DFT results

r2SCAN50+SOC run on HgZn4STe4 in R3m, No. 160 finished: calculated smallest direct gap = 2.666 eV
DD-RSH-CAM run on ordered BaS0.2Se0.8 in Immm, No. 71, +2.4% uniaxial strain along [010] finished: calculated smallest direct gap = 3.638 eV
GGA-PBEsol run on stannite Cu2HgGeS4, -1% biaxial strain in the (110) plane (remark: doubtful: the gap is so narrow that the bands may be crossed or inverted) finished: calculated smallest direct gap = 0.020 eV; vs expt.: unstrained Cu2HgGeS4 (high-temperature orthorhombic, Pmn21): band gap 1.6 eV
B3PW91 run on BeS in P42/mnm, No. 136, +4.5% biaxial strain in the (001) plane finished: calculated smallest direct gap = 5.618 eV
CAM-B3LYP run on theta-Al2O3 in C2/m, +2% biaxial strain in the (001) plane finished: calculated smallest direct gap = 9.902 eV; vs expt.: unstrained Al2O3 (R-3c): band gap 8.8 eV
M11-L run on NaBiF4 in P4/mmm, No. 123 finished: calculated smallest direct gap = 5.232 eV
M06-2X run on Cs2Sn2Cl5I in Amm2, No. 38, -2% biaxial strain in the (001) plane finished: calculated smallest direct gap = 4.028 eV
r²SCAN run on KAgF2 in P63/mmc, No. 194 finished: calculated smallest direct gap = 2.553 eV
HSE run on CuInGeS4 in I-4, No. 82, +2% biaxial strain in the (100) plane finished: calculated smallest direct gap = 2.252 eV
r²SCAN run on Cd2HgS2Se in P1, No. 1 finished: calculated smallest direct gap = 1.152 eV
r²SCAN run on Al2TeSSe in Cc, No. 9, on the lattice of Ga2TeSSe finished: calculated smallest direct gap = 2.954 eV
HSE run on Li2In2Se3Te in C2 finished: calculated smallest direct gap = 2.375 eV